crystal & symmetry & system & theory & remark & result & experiment \\
\hline
Ni1 Pt1 Ta6 & No. 200 & - & HISS & - & transverse speed of sound in a polycrystal 2.654 km/s; elastic Debye temperature 345.2 K & - \\
PdNiAuIn & Pmmm & -2% biaxial strain in the (001) plane & SevenNet-0 (machine-learned potential) & doubtful: it relaxed to a cell whose proportions differ from the given one's by over 8% & energy relative to the unstrained cell 6.271 meV/atom; mean in-plane stress, positive in tension -3.338 GPa & - \\
Al3 Cu1 Ir2 Zr3 & No. 189 & - & TM & - & density of states within about 0.2 eV of the Fermi level 0.350 states/eV per atom & - \\
ordered Si0.5Ge0.5 & No. 156 & - & B3LYP & - & volume 22.1 Å³/atom & - \\
Al1 N1 Zr2 & No. 160 & - & LAK & - & theoretical band gap 0.00 eV & - \\
Cr1 Lu2 O6 & No. 121 & - & r2SCAN+rVV10 & - & theoretical band gap 2.41 eV & - \\
α-Zr2N2S & - & -2.4% uniaxial strain along [0001], other dimensions held & MACE-MPA-0+D3(BJ) (machine-learned potential) & - & energy relative to the unstrained cell 7.955 meV/atom; uniaxial stress, positive in tension -7.463 GPa & - \\
Be1 Bi4 Cd1 Si2 & No. 82 & - & r2SCAN meta-GGA & - & formation energy 0.27 eV/atom & - \\
MoSi5C6 & P3m1 & - & WC & doubtful: it includes the strain energy of another functional's geometry & formation energy -0.07 eV/atom & - \\
Ba1 K1 Sb1 & No. 194 & - & DFT-LDA & without LO-TO splitting & highest zone-center phonon 184 cm-1 & - \\
B3 Ba4 Li1 N6 & No. 229 & - & HSE06 hybrid DFT & - & density 4.634 g/cm³; mean distance to the nearest neighbour 1.860 Å; lattice constant a 7.841 Å; mean distance from the Ba site to its 6 nearest neighbours 2.840 Å & density 4.564 g/cm³ (cubic, X-ray density), a = 7.88 Å (powder, X-ray diffraction) \\
O5 Ta2 & No. 59 & +3% biaxial strain in the (001) plane & r2SCAN meta-GGA & - & mean electronic relative permittivity 4.930; long-wavelength refractive index (mean over directions) 2.220 & unstrained O5 Ta2 (phase not stated): electronic permittivity 4.8, refractive index 2.28 (at 400 nm) \\
C1 N1 Ti1 V1 & No. 160 & at 7.5 GPa & WC & - & theoretical band gap 0.00 eV & - \\
ordered SrGa0.5Al3.5 & No. 115 & - & HSE06 hybrid DFT & doubtful: it includes the strain energy of another functional's geometry & formation energy -0.28 eV/atom & - \\
Cu2 Ga1 Ti1 & No. 225 & on the lattice of TiCu2Al & PBEsol+DMFT & - & largest lasting moment of a d shell in the paramagnet 0.138 μB; largest instantaneous moment of a d shell 1.660 μB; mass enhancement of the quasiparticles 1.164 & - \\
ordered Mg0.5Hg0.25Zn0.25S & No. 115 & - & HSE06 hybrid DFT & - & theoretical band gap 2.65 eV & - \\